Calculations on Ba2SrTi3O9 (Pm) with B3LYP yield a calculated bandgap of 3.86 eV.

In experiments on AlP (F-43m), the band gap is 2.5 eV (4 K, excitonic edge of the indirect gap). With GW (G0W0 from PBEsol), we obtain for zinc blende aluminum phosphide a calculated bandgap of 2.35 eV.

With AM05, we obtain for TaNbN2 (#156) (-2% [11-20] uniaxial strain) a calculated bandgap of 0.00 eV.

Calculations on MnNi2SnS6 (#8) (+3% biaxial strain in (001), no Poisson relaxation) with LDA yield a calculated bandgap of 0.00 eV.

Calculations on InGa2Al2N5 (#8) (+1.6% [001] uniaxial strain) with LDA yield a calculated bandgap of 1.58 eV.

Measurements on unstrained Al0.25Ga0.25In0.5P (alloy, F-43m) find a band gap of 2.25 eV (disordered alloy, at direct-indirect crossover composition). Calculations on In2GaAlP4 (#115) (-0.5% (001) biaxial strain) with GW (G0W0 from PBE) yield a calculated bandgap of 1.99 eV.

Calculations on Mo3WSi8 (Immm) with r2SCAN yield a calculated bandgap of 0.00 eV.

Calculations on TiC (titanium carbide) (#186) with LDA yield a calculated bandgap of 0.00 eV.

With r2SCAN, we obtain for HfZr3Si8 (#38) a calculated bandgap of 0.00 eV.

Experiment gives Ir (Fm-3m) at ambient pressure a band gap of 0 eV (a metal, no gap). Calculations on fcc iridium (#225) (at p = 20 GPa) with r2SCAN yield a calculated bandgap of 0.00 eV.

Calculations on Mo4Se3Te5 (#156) with LDA yield a calculated bandgap of 0.17 eV.

Experiment gives unstrained NbRh (B19, Pmma) a band gap of 0 eV (a metal, no gap). Calculations on NbRh (#51) (+3% shear deformation between [010] and [100]) with PBE yield a calculated bandgap of 0.00 eV.

With LDA, we obtain for GaAlSb2 (P-4m2) (+3% uniaxial strain along [110], other dimensions held) a calculated bandgap of 0.32 eV.

Calculations on In4Al2P3As3 (#8) with HSE06+D4 yield a calculated bandgap of 1.56 eV.

Calculations on GeSc2Se2Te2 (#44) with rev-vdW-DF2 yield a calculated bandgap of 0.36 eV.

With r2SCAN+rVV10, we obtain for MoSeTe (#156) (+4.5% shear deformation between [11-20] and [0001]) a calculated bandgap of 0.21 eV.